Simulation summary

Compound; Symmetry; Functional; Remark; Result; experimental value
rock-salt LaS; Fm-3m; r2SCAN0; -; a-axis length 5.872 Å; a = 5.84 Å (rock-salt)
AgIn3K2Se6; #15; BEEF-vdW; -; "a-axis length 12.008 Å; lattice constant b 11.987 Å; lattice parameter c 21.881 Å; interaxial angle β 98.30 degrees"; -
K2B4O7; P-1; DFT (LDA); -; "a-axis length 6.391 Å; lattice constant b 9.399 Å; lattice parameter c 10.241 Å; lattice angle α 89.60 degrees; interaxial angle β 77.37 degrees; interaxial angle gamma 78.66 degrees"; -
CdCl2; #166; PBE0; -; "a-axis length 3.882 Å; lattice parameter c 20.088 Å"; a = 3.845, c = 17.457 Å (CdCl2 type)
corundum-type O3V2; #167; HSEsol; -; "a-axis length 4.961 Å; lattice parameter c 13.789 Å"; a = 4.942, c = 14.016 Å (diffraction)
MAX-phase CGeV2; -; r2SCAN0; -; "a-axis length 2.993 Å; lattice parameter c 11.706 Å"; a = 3, c = 12.25 Å (MAX phase)
w-InN; -; DFT (r2SCAN); -; "a-axis length 3.548 Å; lattice parameter c 5.722 Å"; a = 3.544, c = 5.718 Å (wurtzite)
AlB2-type B2Ti; #191; hybrid DFT (HSE06); -; "a-axis length 3.014 Å; lattice parameter c 3.202 Å"; a = 3.03, c = 3.21 Å (AlB2 type)
marcasite-type RuAs2; Pnnm; BLYP; -; "a-axis length 5.556 Å; lattice constant b 6.351 Å; lattice parameter c 3.106 Å"; a = 5.41, b = 6.17 Å (on the paper's own axes)
A-type Pr2O3; P-3m1; DFT (LDA); -; "a-axis length 3.847 Å; lattice parameter c 5.941 Å"; a = 3.85, c = 6 Å (A-type (hexagonal La2O3 type))
monoclinic GeP; #12; OFR2; -; "a-axis length 15.587 Å; lattice constant b 3.625 Å; lattice parameter c 9.320 Å; interaxial angle β 103.33 degrees"; a = 15.14, b = 3.638, c = 9.19 Å (on the paper's own axes)
rock-salt OU; -; DFT (PBE); -; a-axis length 4.857 Å; a = 4.92 Å (NaCl type, 298 K)
In4P6S18; #14; r2SCANh; -; "a-axis length 7.095 Å; lattice constant b 10.585 Å; lattice parameter c 18.349 Å; interaxial angle β 106.76 degrees"; -
CsCl-type AuTm; #221; B3LYP; -; a-axis length 3.582 Å; a = 3.516 Å (CsCl type, 298 K)
rhombohedral Sb2Te3; R-3m; AM05; -; "a-axis length 4.265 Å; lattice parameter c 32.037 Å"; a = 4.267, c = 30.451 Å (Bi2Te3-type rhombohedral, 300 K, hexagonal setting, neutron powder diffraction)
EuF3; Pnma; revPBE; it relaxed far from the starting structure; "a-axis length 6.401 Å; lattice constant b 7.149 Å; lattice parameter c 5.134 Å"; a = 6.623, b = 7.018, c = 4.396 Å (293 K, X-ray diffraction, on the paper's own axes)
monoclinic GaTe; C2/m; PBE+D3; -; "a-axis length 17.157 Å; lattice constant b 4.102 Å; lattice parameter c 10.368 Å; interaxial angle β 102.96 degrees"; a = 17.404, b = 4.077, c = 10.456 Å (on the paper's own axes)
cubic Cl3MnTl; -; vdW-DF-cx; -; a-axis length 4.942 Å; a = 5.02 Å (G0, cubic perovskite, 330 K)
H2O2Sr; #62; revPBE+D3; -; "a-axis length 9.866 Å; lattice constant b 3.917 Å; lattice parameter c 6.028 Å"; -
alpha-MoO3; #62; SCAN; -; "a-axis length 14.432 Å; lattice constant b 3.672 Å; lattice parameter c 3.917 Å"; a = 3.958, b = 13.864, c = 3.698 Å (orthorhombic layered alpha, powder XRD, on the paper's own axes)
PrPt; #62; hybrid DFT (HSE06); -; "a-axis length 7.371 Å; lattice constant b 4.660 Å; lattice parameter c 5.735 Å"; -
BaFeO10Si4; #130; DFT (LDA); -; "a-axis length 7.439 Å; lattice parameter c 15.982 Å"; a = 7.495, c = 16.05 Å (gillespite, X-ray diffraction)
Au2Hf; #139; LAK; -; "a-axis length 3.596 Å; lattice parameter c 8.887 Å"; a = 3.527, c = 8.663 Å (MoSi2 type)
GaTi2; #194; revPBE+D3; -; "a-axis length 4.434 Å; lattice parameter c 5.332 Å"; a = 4.514 Å (B8_2 (Ni2In type))